Within PBEsol, CrPt2CoO4 (C2/m) is found to have a largest spin moment on one atom of 2.659 μB. Within PBE+U, SnMnBO4 (Pnma) is found to have a largest spin moment on one atom of 3.900 μB. Within HSEsol, CaFe2S4 (I41/amd) (at 3 GPa) is found to have a largest spin moment on one atom of 1.234 μB. Within HSEsol, AgCrS2 (R3m) (-2% equibiaxial strain in (0001)) is found to have a largest spin moment on one atom of 2.745 μB. Experimentally, unstrained AgCrS2 (R3m) has an ordered moment of 2.66 μB (for Cr, 1.5 K, neutron powder diffraction). TiBiAl2O6 (R3) (on the lattice of TiBiFe2O6) was studied in HSEsol, where its largest spin moment on one atom equals 0.905 μB. ordered Hf0.5Ti0.5VO4 (Pm) was studied in PBEsol, where its largest spin moment on one atom equals 0.905 μB. Within PBE, a sheet of CrOCl is found to have a largest spin moment on one atom of 2.835 μB. LiCo2C2O7 (Cc) was studied in PBE+U, where its largest spin moment on one atom equals 2.930 μB. LuFeO3 (P63cm) (-0.8% uniaxial strain along [0001]) was studied in PBE, where its largest spin moment on one atom equals 3.483 μB, its energy relative to the unstrained cell equals 0.308 meV/atom and its uniaxial stress, positive in tension equals -1.305 GPa. In the lab, unstrained LuFeO3 (P63cm) shows an ordered moment of 2.84 μB (for Fe, 6 K, neutron diffraction). Within rev-vdW-DF2, MnPO3 (C2/m) is found to have a largest spin moment on one atom of 4.384 μB. Within PBE, Sc2Cr3Si5 (Ibam) is found to have a largest spin moment on one atom of 0.000 μB. Within LDA, Li7Mn4RhO12 (C2) is found to have a largest spin moment on one atom of 3.401 μB. CoCdCr4O8 (F-43m) (lattice fixed to that of CoZnCr4O8) was studied in LDA+U, where its largest spin moment on one atom equals 2.914 μB. NaMnF4 (P21/c) was studied in r2SCAN, where its largest spin moment on one atom equals 3.780 μB. In experiments on it, the ordered moment is 3.52 μB (for Mn, 4 K, neutron powder diffraction). CeCuZn (Imm2) was studied in PBE (remark: doubtful), where its largest spin moment on one atom equals 0.555 μB. Within PBEsol, SrMnO3 (Pm-3m) (remark: not the ground state) is found to have a largest spin moment on one atom of 2.598 μB and an energy relative to the C2221 structure of 40.54 meV/atom. In the lab, it shows an ordered moment of 2.6 μB (for Mn, 77 K, neutron diffraction).